{"compound": "YbZrSi2", "space_group": "Amm2", "system": "(010) surface, 6.1 Å film", "method": "PBE", "WF [eV]": 3.7}
{"compound": "Ta2Ga3(100) surface", "space_group": "No. 83", "system": "slab thickness = 22.1 Å", "method": "r2SCAN", "WF [eV]": 4.3}
{"compound": "MoN(11-20) surface", "space_group": "No. 194", "system": "slab thickness = 4.2 Å", "experimental value": "MoN (phase not stated): work function = 5.33 eV (capacitor top electrode material)", "method": "r2SCAN", "WF [eV]": 4.0}
{"compound": "TlSe(10-10) surface", "space_group": "No. 194", "system": "slab thickness = 13.5 Å", "method": "PBE+D3(BJ)", "WF [eV]": 4.9}
{"compound": "TaWSi4(010) surface", "space_group": "No. 65", "system": "slab thickness = 8.0 Å", "method": "PBEsol", "WF [eV]": 4.3}
{"compound": "L10 PtNi(110) surface", "system": "slab thickness = 7.6 Å", "method": "PBE", "WF [eV]": 5.0}
{"compound": "CoB", "system": "(010)-oriented slab, about 11 Å thick, with carbon in place of the outermost boron", "method": "PBE", "WF [eV]": 4.1}
{"compound": "TaAl(110) surface", "space_group": "No. 123", "system": "slab thickness = 7.9 Å", "method": "PBE", "WF [eV]": 4.1}
{"compound": "IrAl3(111) surface", "space_group": "No. 221", "system": "slab thickness = 6.7 Å", "method": "r2SCAN", "WF [eV]": 4.5}
{"compound": "CdI2-type NiTe2(11-20) surface", "system": "slab thickness = 9.6 Å", "experimental value": "NiTe2 (P-3m1): work function = 4.5 eV (single crystal, (0001) face, 300 K, low-energy cutoff in two-photon photoemission)", "method": "LDA", "WF [eV]": 4.9}
{"compound": "HfN(10-10) surface", "space_group": "No. 194", "system": "slab thickness = 10.9 Å", "experimental value": "HfN (Fm-3m): work function = 3.7 eV", "method": "MS2", "WF [eV]": 3.8}
{"compound": "delafossite PdCoO2", "space_group": "R-3m", "system": "(11-20) surface, 4.3 Å film", "experimental value": "PdCoO2 (R-3m): work function = 7.8 eV (single crystal, (0001) face, scanning tunnelling microscopy)", "method": "PBE", "WF [eV]": 4.7}
{"compound": "NbTiGe2", "space_group": "Cmmm", "system": "(010) surface, 7.2 Å film", "method": "PBE", "WF [eV]": 3.9}
{"compound": "Ti2GaAl(110) surface", "space_group": "No. 47", "system": "slab thickness = 11.6 Å", "method": "RPBE", "WF [eV]": 4.2}
{"compound": "Sb2Te3(010) surface", "space_group": "No. 71", "system": "slab thickness = 9.4 Å", "experimental value": "Sb2Te3 (R-3m): work function = 4.45 eV (bulk material value)", "method": "PBEsol", "WF [eV]": 4.3}
{"compound": "OsRuAs4(110) surface", "space_group": "No. 10", "system": "slab thickness = 8.0 Å", "method": "HSE06", "WF [eV]": 5.1}